At the r2SCAN+D3(BJ)-ATM level, an isolated sheet of MoSSe (remark: doubtful) shows an ionization potential of 6.22 eV.
According to HSE06 hybrid DFT, Ge substituting for Ga (site 2 of 2) in monoclinic Ga2S3 (Cc) (1 in 12) (remark: doubtful: it includes the strain energy of another functional's geometry) has a substitution energy of 2.42 eV.
At the r2SCAN meta-GGA level, SnGePt2O8 (Immm) (remark: doubtful: the cell and its end members may not have kept one structure) shows an energy of mixing from SnPtO4 and GePtO4 in the Cmmm structure of 14.55 meV/atom.
At the v2-sregTM level, a (101) slab of SnInCu (~11 Å thick ({111} of the parent cubic lattice)) shows a calculated band gap of 0.00 eV.
At the DFT (PBEsol) level, the (110) surface of Hf3Zr6N (Cmc21) (8.3 Å film) shows a density of states within about 0.2 eV of the Fermi level of 1.116 states/eV per atom.
At the DFT-LDA level, TiIrSi (Pnma) shows a density of states within about 0.4 eV of the Fermi level of 0.657 states/eV per atom.
According to r2SCAN meta-GGA, a neutral Cu vacancy in Mg3AgCu2 (P4/mmm) (24-atom cell) has a mean outward shift of the defect site's first shell of neighbours of -0.016 Å and a largest shift of a host atom of 0.083 Å.
According to r2SCAN meta-GGA, the (100) facet of InPd₂Ti₂ (P4/mbm, no. 127) (3.7 Å thin film) has a mean distance to the nearest neighbour of 2.622 Å, a distance between the film's outermost nuclei of 3.141 Å and a shortest distance between two atoms of 2.514 Å.
According to MACE-MPA-0 (machine-learned potential), TcSrO₃ (C2/m, no. 12) has a formation energy of -2.23 eV/atom.
In experiments on MgCr2O4 (Cmcm), a = 2.851, b = 9.489, c = 9.679 Å (powder, X-ray diffraction, on the paper's own axes). At the r2SCAN meta-GGA level, magnesium chromite (Cmcm, no. 63) (remark: not the ground state) shows a lattice constant a of 2.874 Å, a lattice constant b of 9.492 Å and a lattice constant c of 9.668 Å.
At the BEEF-vdW level, a (110) film of IrCu (about 8 Å thick ({110} on the underlying tetragonal axes), with Ag for the outermost Cu) shows a density of states within about 0.2 eV of the Fermi level of 1.084 states/eV per atom.
According to r2SCAN+SOC, the (112̄0) facet of ZrBaP₂ (R3̄m, no. 166) (5.9 Å thin film) has a work function of 3.39 eV.
At the BEEF-vdW level, the (112̄0) facet of Cu₂AgRu (P3m1, no. 156) (8.0 Å thin film) shows a magnetic moment of 0.09 μB/atom.
According to DFT (PBEsol), Ba3Pd3GaSi2Ge6 (Fmm2) has a density of states within about 0.4 eV of the Fermi level of 0.357 states/eV per atom and an energy of mixing from BaPdSiGe2 and BaPdGaGe2 in the I4mm structure of -2.323 meV/atom.
At the MS-PBEl level, a Co-for-Mo substitution in MoTaN (P4/nmm, no. 129) (substitution level 1/8) shows a density of states within about 0.4 eV of the Fermi level of 0.326 states/eV per atom, a spin polarisation near the Fermi level of 6.24 %, a net spin moment of the cell of 1.976 μB and a largest spin moment on one atom of 1.620 μB.
At the r2SCAN meta-GGA level, the (100) facet of AlHg₂AgS₄ (I4̄2m, no. 121) (5.8 Å thin film) shows a surface energy of 0.42 J/m2.
According to HSE03, the (100) facet of In₄TlI₅ (Immm, no. 71) (4.8 Å thin film) has a calculated smallest direct gap of 3.180 eV.
According to HSEsol, the (11-20) surface of LaPt2PdSi2 (P-3m1) (10.5 Å film) (remark: doubtful: it includes the strain energy of another functional's geometry) has a surface energy of 1.64 J/m2.
At the r2SCAN+SOC level, Ti substituting for V in VRh3 (Pm-3m) (25% Ti) shows a density of states within about 0.4 eV of the Fermi level of 0.666 states/eV per atom.
At the r2SCAN meta-GGA level, the (010) surface of Ti2V2C3 (C2/m) (4.5 Å film) shows a density of states within about 0.2 eV of the Fermi level of 0.627 states/eV per atom.
According to HSE06 hybrid DFT, the (10-10) surface of BaRuV2O8 (P-3m1) (9.5 Å film) has an ionization potential of 5.95 eV.
At the WC level, a neutral Zn-on-Ag antisite (14-fold site) in Zn₄Ag₃Rh (P4/mmm, no. 123) (periodic cell with 32 atoms) shows a density of states within about 0.4 eV of the Fermi level of 0.263 states/eV per atom.
According to r2SCAN meta-GGA, a neutral Ga monovacancy (10-fold site) in Ga₉Co₂Ba (P6/mmm, no. 191) (periodic cell with 24 atoms) has a density of states within about 0.4 eV of the Fermi level of 0.329 states/eV per atom.
According to PET-OMat-S (machine-learned potential), a Zr-for-Ta substitution in MoWNbTa (Cmm2, no. 35) (substitution level 1/9) has a substitution energy of 0.73 eV.